First-principles data

DFT-r2SCAN run on Mg₂Rh₅GaB₂ [P4/mbm] finished: V/N = 13 Å^3/atom
HSE06+D3 run on MgGeTe₂ [R-3m] finished: V/N = 25 Å^3/atom
DFT-r2SCAN run on BaMg₂Pd [Cmcm] finished: V/N = 27 Å^3/atom
DFT-r2SCAN run on ZnP₂S₄ [Cc] finished: V/N = 23 Å^3/atom
DFT-HSE06 run on sodium metathioantimonite [P4₁22] finished: V/N = 24 Å^3/atom; vs measured: NaSbS2 (P-1): volume = 23.95 Å³/atom (diffraction)
r2SCAN+rVV10 run on wurtzite GaSb [P63mc] finished: V/N = 28 Å^3/atom
optB86b-vdW run on HfZrOCl2 [P3m1] finished: V/N = 18 Å^3/atom
DFT-PBE run on LiNbNiZn [F-43m] finished: V/N = 13 Å^3/atom
r2SCAN+D4 run on BiCuO2 [P21/m] finished: V/N = 16 Å^3/atom
DFT-r2SCAN run on praseodymium(III) hydride [I4/mmm] finished: V/N = 10 Å^3/atom
r2SCAN+rVV10 run on Ga4P4Se3S13 [P1] finished: V/N = 24 Å^3/atom
r2SCAN+rVV10 run on BiBrF2 [P-3m1] finished: V/N = 21 Å^3/atom